| compound | space group | case | measured | method | volume per atom [Å3/atom] |
|---|---|---|---|---|---|
| Al$_6$GaP$_4$As$_3$ | R3m, rhombohedral | - | - | r2SCAN | 22 |
| Ti | P6/mmm, hexagonal | +1.2% uniaxial strain parallel to [1-100] | unstrained Ti (P63/mmc): volume 17.66 Å³/atom (diffraction) | PET-MAD-S 1.6 (machine-learned potential) | 17 |